Computed values

When Sb2Se3 (Pnma) is measured, the formation enthalpy is -128.7 kJ/mol, or -0.2668 eV/atom (298.15 K, weighted average of two determinations, calorimetry). Calculations on rhombohedral Sb2Se3 with PBE+D3 yield a heat of formation of -0.26 eV atom⁻¹. In the lab, CuGaSe2 (I-42d) shows a highest zone-centre phonon of 257 cm⁻¹ (polarised infrared reflectivity). With DFT-PBEsol, we obtain for chalcopyrite CuGaSe2 [I-42d, tetragonal] (remark: without LO-TO splitting) a highest Γ-point phonon frequency of 243 cm^-1. Calculations on L21 TiFe2Sn (biaxially strained by +1% in the (001) plane, cell otherwise fixed) with CHGNet 0.3.0 (machine-learned potential) yield a ΔE vs. the undeformed cell of 1.959 meV per atom and a mean in-plane normal stress in the tension-positive convention of 2.065 GPa. Calculations on TaW2MoS8 [Pmm2, orthorhombic] (ε_[100] = +2.4%, uniaxial) with DFT-r2SCAN yield a calculated VBM–CBM gap of 0.00 eV. Calculations on ScGaO3 [R32, rhombohedral] with DFT-PBE yield a lowest zone-centre optic mode frequency (negative when imaginary) of 158.8 cm^-1, a relative permittivity ε_r (electronic contribution, averaged over directions) of 4.662, a zero-frequency electronic refractive index (directional average) of 2.159 and an optical birefringence (extraordinary minus ordinary) of -0.074. Calculations on InGaAl2N4 [Cm] (-1% biaxial strain in the (001) plane) with HSE06@PBE yield a calculated direct band gap of 2.944 eV. With DFT-PBE, we obtain for MnCoNi6 [Pmm2] a mean atomic volume of 11.2 Å3/atom. With PET-OMAD-S (machine-learned potential), we obtain for PbSiGe2 [P-4m2] (P-4m2 order) a mean atomic volume of 25.9 Å3/atom. Calculations on Li2GeMoS6 [R-3, rhombohedral] with DFT-PBEsol yield a mean atomic volume of 17.2 Å3/atom. With MACE-MPA-0 (machine-learned potential), we obtain for Ta2W2Mo [Fmm2, orthorhombic] (ε_[001] = -0.8%, uniaxial) a mean atomic volume of 16.8 Å3/atom. Calculations on FeAs [P63/mmc] (on the lattice of FeSb) with WC yield a magnetic moment of 1.00 μB per atom. Calculations on NbMo2ReS8 [P-6m2, hexagonal] with vdW-DF-cx yield a calculated VBM–CBM gap of 0.00 eV. Calculations on KO3Br [R3m, rhombohedral] (+3% shear deformation between [0001] and [11-20]) with DFT-r2SCAN yield a hole effective mass (harmonic mean over directions) of 1.432 m_0, a ΔE vs. the undeformed cell of 0.984 meV per atom and a shearing stress (τ) of 0.559 GPa. Calculations on a two-dimensional (2D) nanosheet of GeSe (in-plane uniaxial ε = -2%, ⊥ shortest lattice translation) with DFT (LDA) yield a CBM depth below vacuum of 3.68 eV. With DFT (LDA), we obtain for CoNiZnSn [P4mm, tetragonal] (ε_biax = -2.4% in the (001) plane) a magnetic moment of 0.12 μB per atom. Calculations on PdSi2 [P63/mmc] with DFT-PBE yield a heat of formation of 0.13 eV atom⁻¹. With DFT (LDA), we obtain for SrIn2As2 [P63/mmc, hexagonal] (ε_[11-20] = -3.6%, uniaxial) (remark: without LO-TO splitting) a highest Γ-point phonon frequency of 222 cm^-1. With EAM (force field), we obtain for ordered W0.5Mo0.5 [Cmmm, orthorhombic] (ε_biax = -1.5% in the (001) plane) a mean atomic volume of 15.6 Å3/atom. Calculations on Cd3MgZnSeTe4 [C222] with rSCAN yield a hole effective mass (harmonic mean over directions) of 0.265 m_0. Calculations on InGa3Al2Sb6 [P3m1, trigonal] with DFT-r2SCAN yield a mean atomic volume of 30.1 Å3/atom. In experiments on unstrained ZrO2 (tetragonal, P42/nmc), the band gap is 5.8 eV. With DFT-r2SCAN, we obtain for tetragonal ZrO2 (ε_biax = -2.4% in the (001) plane) a calculated VBM–CBM gap of 4.89 eV. With rev-vdW-DF2, we obtain for NbPt2Se6 [P-3m1, trigonal] (+1.8% shear deformation between [1-100] and [0001]) a calculated VBM–CBM gap of 0.00 eV. Experiment gives CsCl (Pm-3m) a static permittivity of 7.2. Calculations on alpha-CsCl with DFT-PBE yield a static k value of 10.0. Calculations on Ni3Fe [Pmmn, orthorhombic] (+3% shear deformation between [100] and [001]) with DFT-PBEsol yield an average nearest-neighbor distance of 2.427 angstrom, a distance from iron to the closest atom in its first coordination shell of 2.426 angstrom and a distance from Fe to its farthest first-shell neighbor of 2.504 angstrom.